{"formula": "Mn2O3", "sg": "R-3, #148", "xc": "r2SCAN+U", "bulk modulus [GPa]": 176, "measured": "Mn2O3 (Ia-3): bulk modulus = 169.1 GPa (powder, synchrotron X-ray diffraction in a diamond anvil cell)"}
{"formula": "SnBa2Te3", "sg": "P-3m1, #164", "xc": "r2SCAN", "bulk modulus [GPa]": 34}
{"formula": "Pb8Pd3Ni5CoZr8", "sg": "R3m, #160", "xc": "PBEsol", "bulk modulus [GPa]": 126}
{"formula": "Ruddlesden-Popper Al2La2SrO7", "xc": "r2SCAN", "bulk modulus [GPa]": 177, "measured": "bulk modulus = 137 GPa"}
{"formula": "VCu12As3S16", "sg": "R3c, #161", "xc": "r2SCAN", "bulk modulus [GPa]": 69}
{"formula": "BaCuB2O5", "sg": "C2", "xc": "r2SCAN+U", "bulk modulus [GPa]": 62}
{"formula": "FeYC", "sg": "P4_2/mmc, #131", "xc": "PBEsol", "bulk modulus [GPa]": 142}
{"formula": "3C-SiC", "sg": "F-43m, #216", "xc": "r2SCAN", "bulk modulus [GPa]": 227, "measured": "bulk modulus = 227 GPa (3C, Raman)"}
{"formula": "CoNi5Si3", "sg": "Pnma", "xc": "r2SCAN", "bulk modulus [GPa]": 213}
{"formula": "Fe4MnN5", "sg": "I-4m2, #119", "xc": "r2SCAN", "bulk modulus [GPa]": 163}
{"formula": "BiMg2Fe3O9", "sg": "P6322", "xc": "r2SCAN+U", "bulk modulus [GPa]": 165}
{"formula": "VTi2N4", "sg": "Fd-3m, #227", "xc": "r2SCAN", "bulk modulus [GPa]": 259}
{"formula": "CrNb4Mg3C8", "sg": "R-3m, #166", "xc": "PBEsol", "bulk modulus [GPa]": 221}
{"formula": "ZnPd7Mn13", "sg": "C2, #5", "xc": "r2SCAN", "bulk modulus [GPa]": 115}
{"formula": "Ni3Hg5O8", "sg": "R-3m, #166", "xc": "r2SCAN", "bulk modulus [GPa]": 116}
{"formula": "Fe3Ni", "sg": "P4/mmm", "xc": "r2SCAN", "bulk modulus [GPa]": 186}